Simulation summary

With MACE-MPA-0+D3(BJ) (machine-learned potential), we obtain for Zn<sub>2</sub>Ga<sub>2</sub>InAlO<sub>8</sub> (C2/m) a shear modulus (Hill average) of 73.65 GPa, a Young's modulus (Hill average) of 193.0 GPa, a highest zone-centre vibration of the computed cell of 646.6 cm⁻¹, a Poisson's ratio (Hill average) of 0.311, a longitudinal speed of sound in a polycrystal of 6.770 km/s and a transverse speed of sound in a polycrystal of 3.549 km/s.

With DFT-PBE, we obtain for a Cd-for-Sc substitution (site 1 of 2) in Sc<sub>3</sub>GaO<sub>6</sub> (R-3) (1 in 12) a substitution energy of 8.06 eV.

Calculations on MnP-type chromium(III) phosphide (Pnma) with DFT-PBEsol (remark: doubtful: it includes the strain energy of another functional's geometry) yield a formation energy of -0.64 eV per atom. As measured, it has a formation enthalpy of -106.7 kJ/mol (298 K, relative to red phosphorus).

Calculations on a (001)-oriented surface of Cu<sub>4</sub>Pt (Immm) (13.0 Å film) with MEAM (force field) yield a surface energy of 1.37 J/m².

With vdW-DF-cx, we obtain for AgCu<sub>3</sub>Br<sub>4</sub> (P-43m) a hole mass (harmonic mean over directions) of 0.605 m_e, a highest zone-centre vibration of the computed cell of 169.1 cm⁻¹ and an energy of mixing from AgBr and CuBr in the F-43m structure of 7.234 meV/atom.

With DFT-PBEsol, we obtain for a (10-10)-oriented surface of manganese bismuthide (P6<sub>3</sub>/mmc) (3.7 Å film) a magnetic moment of 1.77 μB per atom.

With PBE+D3(BJ), we obtain for Hf4S5ClSe2 (Cm) (close pair) (remark: doubtful: the moment doesn't fit the electron count, so bands are partly filled on this k-mesh) a net spin moment of the cell of 0.661 μB and a largest spin moment on one atom of 0.042 μB.

Calculations on PdCoFe<sub>2</sub> (Pmma) with EAM (force field) (remark: doubtful: it relaxed to a cell whose proportions differ from the given one's by over 8%) yield an elastic Debye temperature of 356.2 K.

Calculations on Mo<sub>3</sub>B (Cmcm) with DFT-PBE yield a lattice constant a of 3.144 Å, a lattice constant b of 9.217 Å and a lattice constant c of 7.323 Å.

Calculations on Sb substituting for Te (next to 3 W) in WMoTe4 (P-6m2) (1 in 16) with rVV10 yield a substitution energy of 1.11 eV.

Calculations on Sn<sub>2</sub>GeSi (R3m) with PW91 yield a density of states within about 0.4 eV of the Fermi level of 0.206 states/eV per atom.

Calculations on a neutral In-site vacancy (4-fold site) in AlInO<sub>3</sub> (Cm) (30-atom cell, from the pure elements) with DFT-PBEsol yield a formation energy of 7.35 eV.

Calculations on Ga<sub>12</sub>Ir<sub>3</sub>Co (Amm2) with MACE-MPA-0 (machine-learned potential) yield a transverse speed of sound in a polycrystal of 2.399 km/s and an elastic Debye temperature of 307.9 K.

Calculations on Sn<sub>3</sub>MgO<sub>4</sub> (Amm2) with MACE-MPA-0+D3(BJ) (machine-learned potential) yield a shear modulus (Hill average) of 18.19 GPa and a Young's modulus (Hill average) of 47.81 GPa.

Calculations on Sn substituting for Al (site 2 of 2) in Al3In (I4/mmm) (1 in 24) with PET-MAD-S 1.6 (machine-learned potential) yield a substitution energy of 0.53 eV.

With r2SCAN+D3(BJ), we obtain for a neutral As-site vacancy (next to 1 Al and 3 Ga) in AlGa<sub>2</sub>As<sub>3</sub> (Cm) (30-atom cell, from the pure elements) (remark: doubtful: it includes the strain energy of another functional's geometry) a formation energy of 4.33 eV.

With DFT-PBEsol, we obtain for a neutral Ga-on-Cu antisite in AlGaCu<sub>2</sub>O<sub>4</sub> (P-3m1) (32-atom cell) a mean outward shift of the defect site's first shell of neighbours of 0.109 Å and a largest shift of a host atom of 0.117 Å.

With MACE-MPA-0 (machine-learned potential), we obtain for a vanadium-for-Si substitution in B2 SiRu (1 in 16) a substitution energy of 0.17 eV.

Calculations on a (001)-oriented surface of beta-ruthenium tetraphosphide (P-1) (11.7 Å film) with DFT-PBEsol yield an electron affinity of 4.81 eV.

Calculations on a neutral As vacancy (site 1 of 4) in Ga3PAs2 (P3m1) (36-atom cell, from the pure elements) with PET-OMat-S (machine-learned potential) yield a formation energy of 2.75 eV.

With r2SCANh, we obtain for Hg<sub>3</sub>ZnCd<sub>2</sub>Mg<sub>2</sub>Te<sub>8</sub> (Cm) (remark: doubtful: it includes the strain energy of another functional's geometry) an energy of mixing from MgCdHg2Te4 and MgCdZn2Te4 in the Pmm2 structure of 1.395 meV/atom.

Calculations on the (001) surface of Ta2NbC3 (Immm) (4.7 Å film) with DFT-PBE yield a density of states within about 0.2 eV of the Fermi level of 0.654 states/eV per atom.

Calculations on LuOF (R-3m) with SevenNet-l3i5 (machine-learned potential) yield a formation energy of -3.95 eV per atom.

Calculations on a neutral In vacancy in InGaCdO4 (R3m) (28-atom cell) with LAK yield a net spin moment of the cell of 3 μB and a largest spin moment on one atom of 0.471 μB.

With PW91, we obtain for a (11-20)-oriented surface of hexagonal diamond elemental silicon (5.7 Å film, hydrogen-capped) (remark: doubtful: it includes the strain energy of another functional's geometry) a surface energy relative to the bulk and H2 molecules of 0.037 J/m².

With PET-MAD-S 1.6 (machine-learned potential), we obtain for a neutral Si-site vacancy (next to 1 C) in CSi<sub>3</sub> (P3m1) (36-atom cell, Si-rich) a formation energy of -0.51 eV.

Calculations on a neutral Ca-site vacancy in CuCaP (P6<sub>3</sub>/mmc) (24-atom cell, from the pure elements) with PET-MAD-S 1.6 (machine-learned potential) yield a formation energy of 3.81 eV.

With DFT-PBE, we obtain for a neutral Ge-site vacancy (next to 1 Ge and 2 P) in NaGe<sub>3</sub>P<sub>3</sub> (Pmc2<sub>1</sub>) (28-atom cell, from the pure elements) (remark: doubtful: the cell, or its vacuum, may be too small for this result) a formation energy of 1.02 eV.

With PET-OMAD-S (machine-learned potential), we obtain for YB12 (Fm-3m) a volume of 8.0 Å³ per atom. Experimentally, YB12 (Fm-3m) has a volume of 8.11 Å³/atom (diffraction).

With vdW-DF, we obtain for Cd<sub>6</sub>Te<sub>2</sub>S<sub>3</sub>Se (Cm) an electron effective mass of 0.07 electron masses.

With HSE06@PBE, we obtain for Cd3SSeTe (0 1 0) (Imm2) (8.9 Å slab) a calculated smallest direct gap of 1.821 eV.

With rSCAN, we obtain for the (110) surface of VAu4 (I4/m) (13.8 Å film) (remark: doubtful: it includes the strain energy of another functional's geometry) a surface energy of 1.11 J/m².